{"formula": "NbO", "sg": "Pm-3m", "xc": "DFT-r2SCAN", "density ρ [g cm⁻³]": 7.23, "E_hull (compound itself excluded from the hull) [meV/atom]": -51, "cohesive energy of the solid [eV/atom]": 6.85, "DOS at the Fermi level [per eV per atom]": 0.35, "observed": "density = 7.3 g/cm³ (X-ray), cohesive energy = 7.3 eV per atom (heat of atomization of crystalline solid)"}
{"formula": "ErWB4", "sg": "Pbam", "xc": "DFT-r2SCAN", "G-modulus [GPa]": 207, "Young's modulus [GPa]": 479}
{"formula": "AgInAlOF5", "sg": "Imma", "xc": "r2SCAN+rVV10", "G-modulus [GPa]": 39, "Young's modulus [GPa]": 96}
{"formula": "NaNbTe₂", "sg": "P6₃/mmc, No. 194", "xc": "r2SCAN+rVV10", "density ρ [g cm⁻³]": 6.14, "E_hull (compound itself excluded from the hull) [meV/atom]": 22, "cohesive energy of the solid [eV/atom]": 3.98}
{"formula": "NaGeB₆", "sg": "Cmcm, No. 63", "xc": "DFT-HSE06", "calculated min. direct gap [eV]": 3.17}
{"formula": "Ba₄PtSb₂", "sg": "I4̄2d, No. 122", "case": "(101) slab", "xc": "r2SCAN+rVV10", "remark": "may be polar", "surface energy σ [J/m2]": 0.66}
{"formula": "ordered KIn₀.₅Ga₀.₅S₂", "sg": "C2/c, No. 15", "xc": "DFT-r2SCAN", "net magnetic moment μ [Bohr magnetons per atom]": 0.00}
{"formula": "ReRuP", "sg": "Pnma", "case": "(112) surface", "xc": "DFT-r2SCAN", "surface energy σ [J/m2]": 2.27}
{"formula": "HgBr₂", "sg": "R3̄m, No. 166", "xc": "r2SCAN+rVV10", "average volume per atom [Å³/atom]": 29.4, "observed": "HgBr2 (Cmc21): volume = 32.73 Å³/atom (diffraction)"}
{"formula": "Hg₃As₂", "sg": "Ia3̄, No. 206", "case": "no spin", "xc": "r2SCAN+rVV10", "calculated bandgap energy [eV]": 0.00}
{"formula": "Li₂Y₂MgHfZr₃N₈", "sg": "P1, No. 1", "xc": "DFT-r2SCAN", "density ρ [g cm⁻³]": 5.74, "E_hull (compound itself excluded from the hull) [meV/atom]": 149, "cohesive energy of the solid [eV/atom]": 5.97, "DOS at the Fermi level [per eV per atom]": 0.03}
{"formula": "NbZn₂Ga", "sg": "Cmcm, No. 63", "case": "(011) slab", "xc": "DFT-r2SCAN", "surface energy σ [J/m2]": 1.41}
{"formula": "Ba₃SnTe₄", "sg": "Pmm2, No. 25", "xc": "DFT-r2SCAN", "calculated bandgap energy [eV]": 1.92}
{"formula": "RbSrAsO3", "sg": "P213", "xc": "DFT-PBEsol", "average volume per atom [Å³/atom]": 20.6}
{"formula": "Nb₆IrAl", "sg": "Pm3̄, No. 200", "case": "(110) slab", "xc": "DFT-r2SCAN", "electron work function [eV]": 4.01}
{"formula": "Ti₃RuOs₂", "sg": "P3̄m1, No. 164", "xc": "DFT-r2SCAN", "r2SCAN resistivity of a square wire of width 8 nm at room temperature [uOhm cm]": 28.8}